Compound, Symmetry, Case, Functional, Remark, Theoretical lowest direct bandgap [eV], expt.
rhombohedral InSbSe₂Te, R3m, at the lattice parameters of BiSbSe₂Te, vdW-DF-cx, -, 0.952, -
CsCl-type RbCl, -, "+1% (110) biaxial strain, out-of-plane dimension fixed", HSE06@PBE, -, 6.424, "unstrained RbCl (NaCl type, Fm-3m): band gap 8.2 eV"
orthorhombic Ga₃As₂Sb, Imm2, -, HSE06@PBE, -, 0.745, -
trigonal Ba₃ZrPb₂O₉, P-3m1, at the lattice parameters of Ba₃ZrTi₂O₉, HSE06, -, 3.652, -
4H-Si, P63/mmc, -, PBE0, -, 2.715, Si (Fd-3m): smallest direct gap 3.4 eV (300 K)
monoclinic ZrPtS₄, C2/m, biaxially strained by -0.75% in the (100) plane, HSE06@PBE, -, 1.486, -
W4S5Se3, P3m1, -0.5% biaxial strain in the (0001) plane, PBE+D3(BJ), -, 0.999, -
cubic CsKSnCl₆, F-43m, "ε_[001] = -2.4%, uniaxial", MS2, -, 3.195, -
trigonal MgZnSSe, P3m1, biaxially strained by +2% in the (0001) plane, HSE06@PBE, -, 2.571, -
cubic TlCl, Pm-3m, -, HSE06@PBE, -, 2.576, smallest direct gap 3.42 eV
cubic BaZrO₃, -, -, GLLB-SC, -, 6.287, "smallest direct gap 4.89 eV (cubic perovskite, UV-visible transmittance)"
monoclinic Tl₂SrPbI₆, C2/m, biaxially strained by -4.5% in the (001) plane, HSE06@PBE, -, 3.106, -
K2NiF4-type Ca₂GeO₄, I4/mmm, P = 5 GPa, r2SCAN, -, 4.870, -
2H-SnS₂, -, biaxially strained by +2.4% in the (0001) plane, HSE06@PBE, -, 1.909, "unstrained SnS2 (CdI2 type (C6), P-3m1): smallest direct gap 2.88 eV (direct transition, optical absorption)"
tetragonal Y₂O₃, P-42₁c, biaxially strained by +2.4% in the (110) plane, HSE06@PBE, -, 4.901, "unstrained Y2O3 (cubic, Ia-3): band gap 5.6 eV"
LuGaN2, R-3m, on the lattice of ScGaN2, PBEsol, doubtful, 2.864, -